DFT results

Formula, Symmetry, Case, Theory, Remark, Result, expt.
orthorhombic Hf2OF5, "Immm, #71", -, LAK, -, mean density of states in a window of roughly ±0.2 eV centred on EF 0.348 states/eV per atom, -
tetragonal NbMoAl6, "P4/mmm, #123", -, LDA, -, mean density of states in a window of roughly ±0.2 eV centred on EF 0.511 states/eV per atom, -
rhombohedral V2CAs2, "R-3m, #166", +1.5% (0001) biaxial strain, rev-vdW-DF2, "doubtful: the average over energy may be far from the value at the Fermi level itself, and can even change the other way", mean density of states in a window of roughly ±0.2 eV centred on EF 0.692 states/eV per atom, -
B27 iron monoboride, -, -, r2SCAN+SOC, -, mean density of states in a window of roughly ±0.2 eV centred on EF 0.541 states/eV per atom; largest single-site spin moment (m_max) 2.166 μ_B; largest absolute orbital contribution to an atom's magnetic moment 0.031 μ_B, "ordered moment 1.1 μB (for Fe, 4 K, magnetisation)"
hexagonal InSb (indium monoantimonide), "P63/mmc, #194", -, HSE06, -, mean density of states in a window of roughly ±0.2 eV centred on EF 0.422 states/eV per atom; average Fermi velocity 9.841 10⁵ m/s, -
Hf6NiBi2, P-62m, -, r²SCAN, -, mean density of states in a window of roughly ±0.2 eV centred on EF 0.570 states/eV per atom, -
V2Ru, P-3m1, -, HSE06, -, mean density of states in a window of roughly ±0.2 eV centred on EF 0.302 states/eV per atom; Hill-averaged shear modulus GH 128.9 GPa; Hill-averaged Young's modulus 333.9 GPa; elastic constant C11 432.4 GPa; elastic constant C12 178.1 GPa; elastic constant C13 204.4 GPa, -
hexagonal Nb3MoN4, "P-6m2, #187", "(0001) biaxial strain, ε∥ = +1.5%, ε⊥ = 0", r²SCAN, -, mean density of states in a window of roughly ±0.2 eV centred on EF 0.288 states/eV per atom; elastic strain energy 11.97 meV/atom; mean in-plane stress (negative in compression) 11.73 GPa, -
cubic ordered Mg0.5Zn0.5Pt3, "Fm-3m, #225", -, WC, -, mean density of states in a window of roughly ±0.2 eV centred on EF 0.892 states/eV per atom, -
tetragonal GaBi (gallium bismide), "I4/m, #87", using the InBi cell parameters, r²SCAN, -, mean density of states in a window of roughly ±0.2 eV centred on EF 0.437 states/eV per atom, -
Nb3Pd2, I4/mmm, -, HSE03, -, mean density of states in a window of roughly ±0.2 eV centred on EF 0.659 states/eV per atom, -
tetragonal Sc5OsPd4, "P4/mmm, #123", -, r2SCAN+rVV10, -, mean density of states in a window of roughly ±0.2 eV centred on EF 0.479 states/eV per atom, -
trigonal GaBiSe2Te, "P3m1, #156", +0.8% (0001) biaxial strain, mBEEF, -, mean density of states in a window of roughly ±0.2 eV centred on EF 0.045 states/eV per atom, -
hexagonal LiYbSi, "P-6m2, #187", -, SCAN, -, mean density of states in a window of roughly ±0.2 eV centred on EF 0.508 states/eV per atom, -
hexagonal Fe3Ir, "P63/mmc, #194", +1.5% (0001) biaxial strain, r²SCAN, -, mean density of states in a window of roughly ±0.2 eV centred on EF 1.234 states/eV per atom; mean in-plane stress (negative in compression) 9.636 GPa, -
monoclinic Ru7Al3, "C2/m, #12", -, HSE12s, -, mean density of states in a window of roughly ±0.2 eV centred on EF 0.374 states/eV per atom, -